Ag₄CdHgSn₂S₄Se₄ [P1] (under an applied pressure of 2 GPa) was studied in r2SCAN, where its volume per atom equals 25.2 Å^3/atom.
Within MACE-MPA-0 (machine-learned potential), Sc₂S [P6₃mc] (under an applied pressure of 1 GPa) is found to have a volume per atom of 20.5 Å^3/atom.
Within PET-OMat-S+D3(BJ) (machine-learned potential), ordered Sn₀.₅Si₀.₅N [Ima2] (under an applied pressure of 20 GPa) is found to have a volume per atom of 11.2 Å^3/atom.
Within MS2, SrRhO6Br [P312] is found to have a volume per atom of 13.5 Å^3/atom.
Within HSE06, Pb₃Cd₂S₅ [I4/mmm] (biaxially strained by +0.75% in the (100) plane) is found to have a volume per atom of 24.5 Å^3/atom.
La₂SbSe [Fd3̄m] (biaxially strained by +1.2% in the (001) plane) was studied in PBEsol, where its volume per atom equals 31.0 Å^3/atom.
Hf2FePdP2 [P-4m2] was studied in B1WC, where its volume per atom equals 15.9 Å^3/atom.
Within PBEsol, A15 V₃Au (+1% uniaxial strain parallel to [110]) is found to have a volume per atom of 13.9 Å^3/atom. In experiments on unstrained V3Au (Pm-3m), the volume is 15.57 Å³/atom (diffraction).
Y2Ir6B [Fm-3m] was studied in HSE06, where its volume per atom equals 15.1 Å^3/atom.
Within PET-MAD-S 1.6 (machine-learned potential), Cs₂KAsF₆ [Fm3̄m] is found to have a volume per atom of 19.6 Å^3/atom.
HfTiSnS₆ [R3̄] (ordering with R3̄ symmetry, 100% of pairs unlike) was studied in r2SCAN+D3(BJ), where its volume per atom equals 21.6 Å^3/atom.
PbTe [P6₃/mmc] (-2% uniaxial strain parallel to [0001]) was studied in WC, where its volume per atom equals 33.7 Å^3/atom. Measurements on unstrained PbTe (Fm-3m) find a volume of 33.60 Å³/atom (diffraction).
AgCuHgGeTe₄ [I4̄] (-0.8% uniaxial strain parallel to [110]) was studied in r2SCAN, where its volume per atom equals 30.3 Å^3/atom.
Within PBEsol, MgHf₂Ni₄Al [P3̄m1] (biaxially strained by +0.5% in the (101̄0) plane) is found to have a volume per atom of 14.5 Å^3/atom.
Within r2SCAN, Cu₃AgCd₂Si₂O₄Te₄ [C2] is found to have a volume per atom of 23.3 Å^3/atom.
Ba₂LaIrO₆ [C2/m] was studied in r2SCAN, where its volume per atom equals 15.8 Å^3/atom.
RhPtAgAl [F4̄3m] was studied in r2SCAN+SOC, where its volume per atom equals 15.1 Å^3/atom.
FeAu [R3̄m] (↑↓↑↓ spin stacking of (101̄1) planes) was studied in r2SCAN, where its volume per atom equals 15.6 Å^3/atom.
Within CHGNet 0.3.0 (machine-learned potential), RuCu₃Ga₅ [I4̄m2] (under an applied pressure of 5 GPa) (remark: doubtful: it relaxed to a cell whose proportions differ from the given one's by over 8%) is found to have a volume per atom of 15.5 Å^3/atom.
Within PBEsol, VCu3 [P63/mmc] (remark: not the ground state) is found to have a volume per atom of 12.0 Å^3/atom.
Within HSE06, SrCuSn [P6₃/mmc] is found to have a volume per atom of 27.7 Å^3/atom.
Within PET-OMAD-S (machine-learned potential), CaCu2O3 [Pmmn] (-1.5% uniaxial strain along [100]) is found to have a volume per atom of 12.0 Å^3/atom.
MnFe₃Co₃Ni [P4mm] was studied in PBEsol, where its volume per atom equals 11.1 Å^3/atom.
Within MACE-MPA-0 (machine-learned potential), In₄GaSb₂As₃ [Cm] (biaxially strained by -1% in the (100) plane) is found to have a volume per atom of 30.6 Å^3/atom.